{"formula": "Na2BaS4", "sg": "I4/mcm", "xc": "r2SCAN+rVV10", "volume [Å³ per atom]": 24.4}
{"formula": "BeAu2SiS4", "sg": "I222", "xc": "r2SCAN", "volume [Å³ per atom]": 20.9}
{"formula": "TiTeSe", "sg": "P3m1", "xc": "r2SCAN+rVV10", "volume [Å³ per atom]": 24.8}
{"formula": "K3LiMgP14", "sg": "P1", "xc": "LAK", "volume [Å³ per atom]": 27.2}
{"formula": "Co2O3", "sg": "R-3c", "xc": "HSE06", "volume [Å³ per atom]": 8.4}
{"formula": "Rb2Co2PtTe6", "sg": "P-31m", "xc": "r2SCAN", "volume [Å³ per atom]": 31.0}
{"formula": "Ti4Ta3N8", "sg": "P4332", "xc": "r2SCAN", "volume [Å³ per atom]": 10.4}
{"formula": "Ag3Cd3Ga11Te20", "sg": "R3", "xc": "r2SCAN+rVV10", "volume [Å³ per atom]": 30.3}
{"formula": "Al7B18", "sg": "P6/mmm", "xc": "r2SCAN", "volume [Å³ per atom]": 8.9}
{"formula": "InAl3S6", "sg": "R3", "xc": "HSE06", "volume [Å³ per atom]": 18.3}
{"formula": "MgPdBe4", "sg": "F-43m", "xc": "r2SCAN", "volume [Å³ per atom]": 10.3}
{"formula": "CsK2As", "sg": "Fm-3m", "xc": "r2SCAN+rVV10", "volume [Å³ per atom]": 34.2}
{"formula": "Ni-diopside (CaNiSi2O6)", "experiment": "volume = 10.89 Å³/atom (diffraction)", "xc": "r2SCAN+U", "volume [Å³ per atom]": 10.9}
{"formula": "CaIn2S4", "sg": "Cccm", "experiment": "CaIn2S4 (Fd-3m): volume = 22.33 Å³/atom (diffraction)", "xc": "SCAN", "volume [Å³ per atom]": 24.6}
{"formula": "Na2Cu3(SeO3)4", "sg": "P-1", "xc": "r2SCAN+U", "volume [Å³ per atom]": 16.1}
{"formula": "BiSb3", "sg": "R3m", "xc": "r2SCAN", "volume [Å³ per atom]": 33.0}
{"formula": "BeSiSe3", "sg": "Cm", "xc": "r2SCAN", "volume [Å³ per atom]": 22.0}
{"formula": "TaAlC2", "sg": "I-42d", "xc": "r2SCAN", "volume [Å³ per atom]": 13.2}
{"formula": "ZrH3", "sg": "Pm-3n", "xc": "r2SCAN", "volume [Å³ per atom]": 7.1}
{"formula": "WMoSe4", "sg": "P-6m2", "xc": "rev-vdW-DF2", "volume [Å³ per atom]": 20.6}
{"formula": "L12 AgAu3", "xc": "r2SCAN", "volume [Å³ per atom]": 17.4}
{"formula": "IrSn", "sg": "P-62m", "experiment": "IrSn (P63/mmc): volume = 19.05 Å³/atom (diffraction)", "xc": "r2SCAN", "volume [Å³ per atom]": 19.9}
{"formula": "orthorhombic WO2", "experiment": "WO2 (P21/c): volume = 11.09 Å³/atom (diffraction)", "xc": "r2SCAN", "volume [Å³ per atom]": 10.9}
{"formula": "HgZnGeS4", "sg": "I-4", "xc": "r2SCAN+rVV10", "volume [Å³ per atom]": 22.0}
{"formula": "WRuB4", "sg": "P-6m2", "xc": "r2SCAN", "volume [Å³ per atom]": 9.2}
{"formula": "GaGe2As", "sg": "R3m", "xc": "r2SCAN+rVV10", "volume [Å³ per atom]": 22.6}
{"formula": "Sc4Zr5", "sg": "P6/mmm", "xc": "r2SCAN", "volume [Å³ per atom]": 23.5}
{"formula": "K2CaPb(CO3)2F2", "sg": "Pmm2", "xc": "rev-vdW-DF2", "volume [Å³ per atom]": 15.4}
{"formula": "Zr4MoTc7", "sg": "P-3m1", "xc": "PBEsol", "volume [Å³ per atom]": 16.8}
{"formula": "CsB2AsO6", "sg": "Pna21", "xc": "r2SCAN", "volume [Å³ per atom]": 15.6}
{"formula": "MnW6O12", "sg": "R-3", "xc": "r2SCANh", "volume [Å³ per atom]": 12.1}
{"formula": "Na4Li8Sn3Sb", "sg": "P63mc", "xc": "r2SCAN", "volume [Å³ per atom]": 21.7}